First-principles data

| Formula | Space group | System | Functional | Remark | Computed band gap [eV] | experiment |
|---|---|---|---|---|---|---|
| manganese(II) oxide | R3̄m | uniaxially strained by -1% along [112̄0] | SCAN | - | 1.74 | unstrained MnO (Fm-3m): band gap 3.6 eV (298 K) |
| gamma-Ca2SiO4 | Pnma | +2.4% biaxial strain in the (010) plane, other dimensions held | GGA-PBEsol | - | 4.05 | - |
| MgScAlO₄ | R3m | at p = 2 GPa | GGA-PBE | - | 4.49 | - |
| ZrSi₅N₈ | I4̄ | - | HSE06@PBE | - | 4.70 | - |
| aluminium chloride | C2/m | at p = 4 GPa | GW (G₀W₀@PBE) | - | 7.38 | - |
| antifluorite sodium sulphide | Fm3̄m | +1% equibiaxial strain in (001), other strain components zero | PBE0@PBE | - | 4.00 | - |
| WSSe | P6̄m2 | - | optB88-vdW | - | 0.81 | WSSe (P3m1): optical gap 1.84 eV (film, 1 layer, photoluminescence band centre) |
| MoV₃Se₈ | C2/m | - | TPSS | - | 0.00 | - |
| ordered Cd₀.₇₅Hg₀.₂₅S | P3m1 | +2% axial strain along [112̄0] at fixed cross-section | PBE0@PBE | - | 2.11 | - |
| cubic BTO | - | (110) biaxial strain, ε = +1.5% | HSE | - | 2.89 | unstrained BaTiO3 (Pm-3m): band gap 3.41 eV (thermal gap from high-temperature equilibrium conductivity (above 600 C), conductivity minimum vs PO2) |
| Hg₆S₂Se₃Te | P3m1 | (0001) biaxial strain, ε = -2% | vdW-DF2 | - | 0.00 | - |
| manganese metagermanate ilmenite | - | - | r²SCAN | - | 1.87 | - |
| hexagonal sodium phosphide | - | - | HSE03 | - | 0.94 | - |
| ordered Mg₀.₄Zn₀.₆O | Imm2 | uniaxially strained by +1% along [100] | GGA-PBEsol | - | 1.37 | Mg0.4Zn0.6O (alloy, wurtzite, P63mc): optical gap 4.35 eV (film, 298 K, direct-gap plot, excitonic edge, barrier layer, optical transmittance) |
| BaPbTi₂O₆ | Fm3̄m | - | GGA-PBE | - | 1.89 | - |
| calcium fluoride | Fm3̄m | - | PBE0@PBE | - | 10.29 | band gap 12.0 eV (fluorite) |
| CuAlTe2 | I-42d | - | r²SCAN | - | 1.50 | band gap 2.06 eV (approximate) |
| CuMnSeTe | R3m | - | GGA-PBEsol | not the ground state | 0.00 | - |
| In₆Se₅S | - | two-dimensional structure, in-plane strain: +2%, biaxial | PBE0@PBE | - | 2.52 | - |
| Ti₃Ir₃GeSi₂ | P6̄2m | - | GGA-PBE | - | 0.00 | - |
| Cu2GaAlO4 | P-3m1 | +3% biaxial strain in the (0001) plane, other dimensions held | GW (G₀W₀@PBE) | - | 2.17 | unstrained CuAl0.5Ga0.5O2 (alloy, R-3m): band gap 2.84 eV (optical absorption) |
| SnC₇ | Cm | - | GGA-PBE | - | 0.00 | - |
| ZrCl | R-3m | - | r2SCAN+rVV10 | - | 0.00 | - |
| vanadium(III) oxychloride | Pmmn | +2.25% equibiaxial strain in (001), other strain components zero | HSE06+D3(BJ) | - | 2.51 | unstrained VOCl (orthorhombic layered oxyhalide (FeOCl type), Pmmn): band gap 2.0 eV (optical absorption) |